SnSSe [C2/m, monoclinic] (-0.5% uniaxial strain parallel to [010]) was studied in PBE+D3(BJ) (remark: doubtful: the k-points may have missed a band edge, or a crossing of bands), where its hole mass (harmonic mean over directions) equals 0.389 m_e. Within DFT-PBEsol, a 2D slab of niobium(IV) telluride is found to have a work function of 4.70 eV. Within DFT-PBEsol, Ca2Cu [Pnma] (+3.6% uniaxial strain along [100]) (remark: doubtful) is found to have a uniaxial stress, positive in tension of 0.844 GPa. InAl5As6 [Pmm2, orthorhombic] was studied in DFT-PBEsol, where its density equals 4.081 g/cm³, its mean distance to the nearest neighbour equals 2.470 Å, its lattice constant a equals 4.063 Å, its lattice constant b equals 12.21 Å, its lattice constant c equals 5.737 Å and its mean distance from the In site to its 4 nearest neighbours equals 2.608 Å. A sheet of WMoSe4 (+3% biaxial strain in its plane) was studied in HSE03, where its electron affinity equals 4.03 eV. CdZnS2 [P-4m2] (on the lattice of CdZnSe2) was studied in GW (G0W0 from PBEsol), where its calculated smallest direct gap equals 1.808 eV. HfZrTi2S8 [P422] was studied in MACE-MPA-0 (machine-learned potential), where its volume equals 19.7 Å³ per atom. Within DFT-PBEsol, W3MoSe6Te2 [Pmm2] (-1% uniaxial strain along [001]) (remark: doubtful) is found to have a hole mass (harmonic mean over directions) of 0.589 m_e. Within DFT (LDA), TiSiO4 [Cmmm] (-3% biaxial strain in the (001) plane) (remark: without LO-TO splitting) is found to have a top optical phonon of 935 cm⁻¹. Within DFT-PBE, Rh3Ge [Pm-3m] is found to have a mean distance to the nearest neighbour of 2.725 Å, a lattice constant a of 3.853 Å and a mean distance from the Rh site to its 12 nearest neighbours of 2.725 Å. Ga6AlInP8 [Pm, monoclinic] (+0.8% uniaxial strain parallel to [010]) was studied in DFT-PBE, where its lattice constant a equals 6.791 Å, its lattice constant b equals 3.965 Å, its lattice constant c equals 13.04 Å, its density equals 3.882 g/cm³, its mean distance to the nearest neighbour equals 2.389 Å and its shortest distance from In to its first shell of neighbours equals 2.509 Å. Within DFT-PBEsol, CsKCl2 [Cmcm, orthorhombic] is found to have a transverse speed of sound in a polycrystal of 1.357 km/s and an elastic Debye temperature of 139.3 K. Within DFT-PBE, MgAuP [Pnma, orthorhombic] is found to have a density of states within about 0.4 eV of the Fermi level of 0.162 states/eV per atom. NiAl2 [I4/mmm, tetragonal] was studied in DFT-PBEsol, where its volume equals 13.1 Å³ per atom. Within Tersoff (force field), GeSi7 [R3m, rhombohedral] (biaxially strained by -0.75% in the (0001) plane) is found to have a volume of 20.1 Å³ per atom. Within HSEsol, rutile germanium(IV) oxide is found to have a calculated band gap of 3.09 eV. In the lab, it shows a band gap of 4.68 eV (rutile). gamma-platinum dibismuthide was studied in DFT-PBEsol, where its density equals 13.28 g/cm³, its mean distance to the nearest neighbour equals 2.787 Å, its lattice constant a equals 6.567 Å, its lattice constant c equals 6.156 Å and its shortest distance from Pt to another atom equals 2.745 Å. When it is measured, a = 6.571, c = 6.171 Å (trigonal layered, noncentrosymmetric P31m, single crystal, single-crystal X-ray diffraction). When PtBi2 (pyrite, Pa-3) is measured, the density is 13.526 g/cm³ (298 K). ZrBr4 [P2/c] was studied in DFT (LDA) (remark: doubtful), where its hole mass (harmonic mean over directions) equals 0.864 m_e. Within PET-OMAD-S (machine-learned potential), ZrTaSi2 [Pmmn, orthorhombic] is found to have a volume of 16.6 Å³ per atom. Within PBE+D3(BJ), Sn5S7Se3 [P3m1, trigonal] (P3m1 ordering, 20% unlike pairs) is found to have an energy of formation of -0.49 eV per atom. Sr2NiAlO5 [Ima2, orthorhombic] was studied in PBE+U, where its lattice constant a equals 15.37 Å, its lattice constant b equals 5.831 Å and its lattice constant c equals 5.384 Å. silver plumbite [C2/c, monoclinic] (biaxially strained by -1.5% in the (001) plane) was studied in CHGNet 0.3.0 (machine-learned potential), where its volume equals 18.3 Å³ per atom. In the lab, unstrained Ag2PbO2 (C2/c) shows a volume of 17.30 Å³/atom (diffraction). Within DFT-PBEsol, ZrPtGe [F-43m, cubic] is found to have a hole mass (harmonic mean over directions) of 0.402 m_e, a shear modulus (Hill average) of 65.05 GPa, a Young's modulus (Hill average) of 171.7 GPa, an elastic constant C11 of 223.4 GPa and an elastic constant C12 of 126.2 GPa. Within RPBE, PtCoB2 [Pmn21] (on the lattice of FeCoB2) is found to have a density of states within about 0.2 eV of the Fermi level of 0.531 states/eV per atom.